DFT results

[LDA] Heusler ZrCo2Sn (Fm-3m) (remark: doubtful: the smearing may have much effect on the result): magnetic moment = 0.40 μB per atom; vs experiment: saturation moment per atom = 0.378 μB (at 4.2 or 5 K)
[r2SCAN+rVV10] YNi3 (Pm-3m): magnetic moment = 0.12 μB per atom; vs experiment: YNi3 (R-3m): saturation moment per atom = 0.03 μB (magnetic measurement)
[PBEsol] Nb2VN3 (Immm), 4.5 GPa: magnetic moment = 0.14 μB per atom
[LDA] ilmenite TiNiO3 (R-3): magnetic moment = 0.00 μB per atom; vs experiment: saturation moment per atom = 0.446 μB (in a saturating field, 1.5 K, pulsed-field magnetisation)
[PBE] Heusler FeCo2In (Fm-3m), +1% uniaxial strain along [111]: magnetic moment = 1.28 μB per atom
[PBE] MgCoAu (Amm2): magnetic moment = 0.49 μB per atom
[PBEsol] LiMn3Fe2O8 (R3m): magnetic moment = 0.86 μB per atom
[PBE] Co2FeAl (Cmmm): magnetic moment = 1.20 μB per atom; vs experiment: Co2FeAl (Heusler, Fm-3m): saturation moment per atom = 1.3 μB (polycrystal, 4.2 K, SQUID magnetometry)
[PBEsol] Cr2SeTe (Pmn2_1), +1.6% strain applied along the [100] axis: magnetic moment = 0.00 μB per atom
[PBE] Mn4GaAlB4 (C2/m), +1% (010) biaxial strain: magnetic moment = 0.17 μB per atom
[WC] Fe2CoNi (P4/mmm): magnetic moment = 1.97 μB per atom
[revPBE] Mg2Mn3AlS8 (R-3m) (remark: doubtful: the run may have ended in a false, metastable or unconverged electronic or spin state): magnetic moment = 0.44 μB per atom
[LDA] NdZn2Si2 (I4/mmm), 8 GPa: magnetic moment = 0.70 μB per atom
[rev-vdW-DF2] CdI2-type MnI2 (remark: not the ground state): magnetic moment = 1.67 μB per atom
[PBE+U] BiMnPtO5 (P-1): magnetic moment = 0.38 μB per atom
[PBE+U] Ba2RhCrO5 (Fmmm): magnetic moment = 0.10 μB per atom
[PBE] Mn2PtNi5 (Pmmm): magnetic moment = 1.15 μB per atom
[PBEsol] MnNb2O6 (P4_2/mnm), -0.8% strain applied along the [110] axis: magnetic moment = 0.56 μB per atom
[PBE] Cs2FeCl4 (I4/mmm): magnetic moment = 0.57 μB per atom
[r2SCAN] TiCoNiAl (P4mm): magnetic moment = 0.32 μB per atom
[LDA] Sr3Fe2O5Br2 (I4/mmm), +0.75% strain applied along the [001] axis: magnetic moment = 0.63 μB per atom
[BLYP] NiWO4 (P2/c), +1.2% uniaxial strain along [100]: magnetic moment = 0.33 μB per atom
[r2SCAN] Sr2TiFeO6 (Fm-3m) (remark: doubtful: the run may have ended in a false, metastable or unconverged electronic or spin state): magnetic moment = 0.25 μB per atom
[HSE06] CuCrHfSe4 (P2/m), -2% uniaxial strain along [001]: magnetic moment = 0.43 μB per atom
[rev-vdW-DF2] MnMoAs2Cl2 (Cm), +2.4% biaxial strain in the (001) plane, other dimensions held: magnetic moment = 0.41 μB per atom
[PBE] ZnFe2HfO6 (R3), [0001], [11-20] shear strain component = +0.75%: magnetic moment = 0.00 μB per atom
[r2SCAN+rVV10] CuBr2, isolated sheet (remark: doubtful: it relaxed to a cell whose proportions differ from the given one's by over 8%): magnetic moment = 0.33 μB per atom
[r2SCAN+rVV10] Co (Fm-3m): magnetic moment = 1.82 μB per atom; vs experiment: saturation moment per atom = 1.7 μB (fcc, approximate value)
[PBE+U] Ca3CrNiO6 (C2/c): magnetic moment = 0.36 μB per atom
[r2SCAN] Mg2GeCrO5 (P4/nmm): magnetic moment = 0.44 μB per atom
[r2SCAN] Co2FeMg (Fm-3m): magnetic moment = 1.34 μB per atom
[r2SCAN] Cs3MnF6 (P-1): magnetic moment = 0.40 μB per atom